1. TiSi2O6 (space group C2), +1% biaxial strain in the (100) plane: GGA-PBEsol (remark: without LO-TO splitting) highest Γ-point phonon frequency 1102 cm⁻¹
2. MgCd2STe2 (space group Imm2, orthorhombic): GGA-PBE (remark: doubtful) direction-averaged optical dielectric constant 7.123, long-wavelength index of refraction (isotropic average) 2.669
3. KSr2AsI2 (space group P-6m2, hexagonal): GGA-PBEsol computed VBM–CBM gap 1.0 eV
4. Li2BiNbO6 (space group Fm-3m): HSE03 computed VBM–CBM gap 2.2 eV
5. TiMo2NbS8 (space group P3m1, trigonal), [1-100] axis strained uniaxially by -3%: r2SCAN+rVV10 electronic DOS in a window of about ±0.4 eV centered on the Fermi energy 0.262 states/eV per atom
6. CaHfAg2Sn4 (space group P4/mmm, tetragonal), [110] axis strained uniaxially by -0.5%: GGA-PBEsol average strain perpendicular to the loading direction 0.135 %
7. K2SeBr6 (space group Fm-3m), -1% uniaxial strain along [110]: MACE-MPA-0+D3(BJ) (machine-learned potential) strain energy 0.214 meV per atom, stress along the uniaxial loading direction (positive for tension) -0.223 GPa
8. CuAu-ordered Ga2PAs (space group P-4m2): GW (G₀W₀@PBE) computed VBM–CBM gap 1.6 eV [expt.: Ga2PAs (alloy, F-43m): band gap = 2.0 eV (300 K)]
9. Ta2Nb2CuAgAl10 (space group I4/mmm, tetragonal), +2% biaxial strain parallel to (001): GGA-PBE strain energy 9.485 meV per atom, mean in-plane stress (negative in compression) 4.757 GPa
10. GeSi2 (space group I-4m2, tetragonal), [001] axis strained uniaxially by +1%: HSE06@PBE computed VBM–CBM gap 1.1 eV
11. Fe2CoNiB4 (space group Pm), +1% biaxial strain in the (010) plane: MACE-MPA-0 (machine-learned potential) strain energy 1.357 meV per atom, mean in-plane stress (negative in compression) 2.742 GPa
12. ordered W0.75Mo0.25O3 (space group P4, tetragonal): RPBE (remark: doubtful: it includes the strain energy of another functional's geometry) enthalpy of formation -2.0 eV per atom
13. dhcp Pd (space group P63/mmc): SevenNet-l3i5 (machine-learned potential) shear modulus (VRH average) 51.56 GPa, VRH Young's modulus 140.1 GPa, C11 243.4 GPa, C12 143.7 GPa, C13 111.3 GPa, C33 262.8 GPa [expt.: Pd (Fm-3m): shear modulus = 44.1 GPa (polycrystal, 293 K), Young's modulus = 124 GPa (in tension)]
14. LiBiCl4, free-standing 2D crystal: HSEsol computed minimum vertical band gap 4.064 eV
15. CdZn2Ga2O6 (space group R3m, rhombohedral): GGA-PBEsol reciprocal of the direction-averaged inverse hole effective mass 1.057 m0
16. Fe3AlH (space group Pm-3m, cubic): DFT-LDA enthalpy of formation -0.3 eV per atom